{"formula": "RuCo₄Si₁₀ (ruthenium cobalt silicide)", "sg": "C2/m", "case": "+1.5% axial strain in the [010] direction", "xc": "PET-OMat-S (machine-learned potential)", "V/N [Å3/atom]": 13.2}
{"formula": "Ge₅HfN₈", "sg": "I4̄", "xc": "PET-OMat-S (machine-learned potential)", "C11 [GPa]": 186.3, "C12 [GPa]": 189.2, "C13 [GPa]": 133.5, "C33 [GPa]": 199.8, "C44 [GPa]": 94.76}
{"formula": "CoF2", "sg": "P42/mnm", "case": "+0.8% biaxial strain in the (001) plane", "xc": "GGA-PBEsol", "lattice constant a [angstrom]": 4.653, "c [angstrom]": 3.166, "mass density [g/cm3]": 4.698, "mean NN distance [angstrom]": 1.993, "shortest Co–X distance (X in the first shell) [angstrom]": 1.993, "longest Co bond length in the first coordination shell [angstrom]": 2.046, "expt.": "unstrained CoF2 (rutile, P42/mnm): a = 4.7, c = 3.18 Å; unstrained CoF2 (tetragonal, P42/mnm): density = 4.46 g/cm³"}
{"formula": "Ag₂CdSnS₄ (silver cadmium tin sulfide)", "sg": "I4̄2m", "xc": "PBEsol+D3", "V/N [Å3/atom]": 23.4}
{"formula": "elpasolite cesium sodium yttrium fluoride", "xc": "GGA-PBEsol", "V/N [Å3/atom]": 18.2}
{"formula": "intermetallic TiTaNb₅Ru₇", "sg": "Amm2", "xc": "PET-MAD-S 1.6 (machine-learned potential)", "V/N [Å3/atom]": 15.7}
{"formula": "wurtzite indium phosphide", "xc": "GGA-PBE", "V/N [Å3/atom]": 26.3, "expt.": "InP (F-43m): volume = 25.41 Å³/atom (diffraction)"}
{"formula": "BaO₆SrTiZr", "sg": "I4̄", "xc": "SevenNet-0+D3(BJ) (machine-learned potential)", "V/N [Å3/atom]": 13.5}